Simulation summary

Formula	Space group	System	observed	Theory	Remark	Result
AgBGeSe4	I-4, No. 82	-	-	DD-RSH-CAM	-	theoretical smallest direct gap 2.642 eV; median energy of the optical transitions 5.742 eV
Nb6MoCo5	Immm	-	-	mTASK	-	net magnetic moment 0.75 μB per atom
MgInSnPb	P4mm, No. 99	-	-	HSE06	-	theoretical band gap 0.00 eV
CdHg3BeTe5	R3m	-	-	HSE06	doubtful: it includes the strain energy of another functional's geometry	formation energy -0.32 eV per atom
CsRbBi2O5	P1	-	-	PBEsol	-	mean electron effective mass 1.44 electron masses
CaNiSi2	R-3m	-	-	PBEsol	without LO-TO splitting	highest zone-center phonon frequency 339 cm⁻¹
K6AsBi	P-6m2, No. 187	-1% biaxial strain parallel to (10-10)	-	r²SCAN	-	energy relative to the unstrained cell 0.754 meV/atom; mean in-plane stress, positive in tension -0.271 GPa
TlScF6	R-3, No. 148	-	-	HISS	-	volume 17.7 Å³ per atom
In3Al2Sb3As2	Cm, No. 8	+1% biaxial strain parallel to (001)	-	PBEsol	-	volume 29.9 Å³ per atom
Ge2Sn2SeTe3	C2/m, No. 12	-	-	PBEsol	-	formation energy -0.21 eV per atom
C14H14N4O4	P-1, No. 2	+1.5% biaxial strain parallel to (001)	-	r2SCAN+rVV10	-	theoretical band gap 1.88 eV
orthorhombic CaZrO3	Pnma	+0.8% uniaxial strain along [010]	-	LDA (VWN)	-	theoretical smallest direct gap 3.954 eV
Be2Si2P3Sb	C2	-	-	HSE06	-	theoretical band gap 1.37 eV
Ta2Co9Ni	P4/mmm, No. 123	-	-	HISS	doubtful: the cell isn't fully relaxed	net magnetic moment 1.09 μB per atom
La2NiFeSi4	Amm2	-	-	r²SCAN	-	theoretical band gap 0.00 eV
chromium sulfide bromide	Pmmn, No. 59	-	ordered moment = 3.09 μB (orthorhombic FeOCl-type, for Cr, 1.8 K, neutron powder diffraction)	LDA	-	largest spin moment on one atom 2.663 μB; magnetocrystalline anisotropy (positive for an easy axis) -0.050 meV/atom; magnetocrystalline anisotropy per volume (positive for an easy axis) -0.390 MJ/m³; orbital moment of the most magnetic element -0.015 μB
Sn5S2SeTe2	I4mm, No. 107	-	-	r²SCAN	doubtful	onset of strong absorption (10 per μm) 0.557 eV
Sc2Cu2In	P4/mbm, No. 127	-	-	r²SCAN	-	volume 18.0 Å³ per atom
Cs2BaPb2Te4	C2/m	-	-	PBEsol	-	volume 42.4 Å³ per atom
Sn4SSeTe2	Cmmm, No. 65	-	-	PET-OMAD-S (machine-learned potential)	without LO-TO splitting	highest zone-center phonon frequency 150 cm⁻¹
RbSbF4	C2, No. 5	at the lattice parameters of CsSbF4	-	PBEsol	doubtful: two programs disagree under PBEsol	hole mass (harmonic mean over directions) 7.149 m_e
Fe2AgMg3	P4/mmm, No. 123	-	-	HSE03	-	theoretical band gap 0.00 eV
BaAgTeF	P4/nmm, No. 129	-	-	HSE06	-	theoretical smallest direct gap 2.616 eV
tin	Cmcm, No. 63	(001)-plane biaxial strain: +3%, cell clamped out of plane	-	r²SCAN	-	energy relative to the unstrained cell 19.52 meV/atom; mean in-plane stress, positive in tension 2.524 GPa